DFT results

Within GGA-PBEsol, Co7Al in No. 225 (under biaxial strain of +2.25% in the (001) plane, other dimensions fixed) is found to have an energy relative to the unstrained cell of 13.75 meV/atom and a mean in-plane stress, positive in tension of 8.907 GPa.
Nb3Si5C8 in No. 156 (under 2 GPa pressure) was studied in r2SCAN meta-GGA, where its density of states within about 0.4 eV of the Fermi level equals 0.326 states/eV per atom.
Within HSE06+D3(BJ), C6H14P4O4Te2 in No. 2 (+1.2% (001) biaxial strain) is found to have a calculated band gap of 1.2 eV.
Within DFT-LDA, Co6PdCu in No. 25 (remark: doubtful: it includes the strain energy of another functional's geometry) is found to have a formation energy of 0.1 eV/atom.
Within PET-MAD-S 1.6 (machine-learned potential), Sn3SeTe2 in No. 139 ([001] axis strained uniaxially by +0.5%) is found to have an energy relative to the unstrained cell of 0.251 meV/atom and a uniaxial stress, positive in tension of 0.509 GPa.
In3B2As5 in No. 44 (under biaxial strain of +3% in the (100) plane, other dimensions fixed) was studied in GAM, where its calculated band gap equals 0.0 eV.
Within BEEF-vdW, CdS in R3m is found to have a volume of 27 Å³/atom. When CdS (F-43m) is measured, the volume is 24.81 Å³/atom (diffraction).
Sb3Ga3N5As in P3m1 (at 1 GPa) was studied in r2SCAN+D3(BJ), where its density of states within about 0.4 eV of the Fermi level equals 0.209 states/eV per atom.